1. trigonal titanium dibromide (TiBr2) (space group P-3m1, trigonal): HSE06 hybrid DFT calculated smallest direct gap 2.86 eV
2. KBH4 (space group P42/nmc): revTPSS calculated smallest direct gap 6.74 eV
3. trigonal platinum diselenide (PtSe2) (space group P-3m1, trigonal), r²SCAN-relaxed geometry: B3LYP (remark: it relaxed far from the starting structure) calculated smallest direct gap 1.61 eV
4. FePS3 (space group C2/m): HSEsol calculated smallest direct gap 2.41 eV
5. AlBr3 (space group P21/c): AM05 (remark: it relaxed far from the starting structure) calculated smallest direct gap 4.87 eV
6. orthorhombic Cs2CdSn3Se8 (space group P212121, orthorhombic): LAK calculated smallest direct gap 1.76 eV; vs experiment: band gap = 2.16 eV (orthorhombic)
7. tetragonal LaOCl (space group P4/nmm): BLYP calculated smallest direct gap 4.08 eV
8. InF3 (space group R-3c), on the r2SCAN structure: r²SCANh calculated smallest direct gap 6.20 eV; vs experiment: band gap = 8.2 eV
9. yellow indium(I) chloride: r²SCAN0 calculated smallest direct gap 3.72 eV
10. triclinic KSbSe2 (space group P-1, triclinic), based on the r²SCAN-rVV10 crystal structure: G0W0@r²SCAN calculated smallest direct gap 2.49 eV
11. cubic thallium vanadium sulfide (Tl3VS4) (space group I-43m, cubic): PBE0 calculated smallest direct gap 3.62 eV; vs experiment: band gap = 1.8 eV
12. marcasite iron ditelluride, r²SCAN-relaxed geometry: DD-r²SCANH with spin-orbit coupling calculated smallest direct gap 1.22 eV
13. tetragonal lanthanum copper oxysulfide (LaCuOS) (space group P4/nmm, tetragonal), r²SCAN-relaxed geometry: an optimally tuned hybrid with spin-orbit coupling calculated smallest direct gap 3.17 eV; vs experiment: band gap = 3.14 eV (tetragonal, direct)
14. Bi4Ge3O12 (space group I-43d): optB88-vdW calculated smallest direct gap 3.59 eV; vs experiment: band gap = 4.1 eV (eulytite, 298 K, approximate)
15. wurtzite silver iodide, based on the r²SCAN-rVV10 crystal structure: G0W0@r²SCAN calculated smallest direct gap 2.97 eV; vs experiment: band gap = 2.8 eV
16. monoclinic Na2Zn3(SeO3)4 (space group C2/c, monoclinic): B3LYP calculated smallest direct gap 5.54 eV
17. orthorhombic Ba2BiFeS5 (space group Pnma, orthorhombic): AM05 calculated smallest direct gap 0.66 eV; vs experiment: band gap = 1.28 eV (orthorhombic Pnma, powder, UV-vis-NIR absorption)
18. orthorhombic Sr4V2O4(Se2O5)(SeO3)4 (space group Fdd2, orthorhombic), r²SCAN-relaxed geometry: an optimally tuned hybrid with spin-orbit coupling calculated smallest direct gap 5.25 eV; vs experiment: band gap = 2.66 eV (powder, UV-vis diffuse reflectance)
19. cubic CsSnCl3 (space group Pm-3m), on the r2SCAN+rVV10 structure: G0W0@HSE06 calculated smallest direct gap 2.05 eV; vs experiment: optical gap = 2.83 eV (at room temperature, by diffuse reflectance, on a powder)
20. trigonal rubidium hexafluorozirconate (Rb2ZrF6) (space group P-3m1, trigonal): B3LYP calculated smallest direct gap 9.32 eV
21. MnSO4 (space group Cmcm): RPBE calculated smallest direct gap 2.76 eV
22. cubic Ca3Al2Si3O12 (space group Ia-3d, cubic): optB86b-vdW calculated smallest direct gap 5.20 eV
23. Cs2Hg6S7 (space group P42nm): PBE0 calculated smallest direct gap 2.05 eV; vs experiment: band gap = 1.63 eV (tetragonal)
24. orthorhombic Li2Mo2O5(SeO3)2 (space group Pmn21, orthorhombic), r²SCAN-relaxed geometry: TASK calculated smallest direct gap 3.00 eV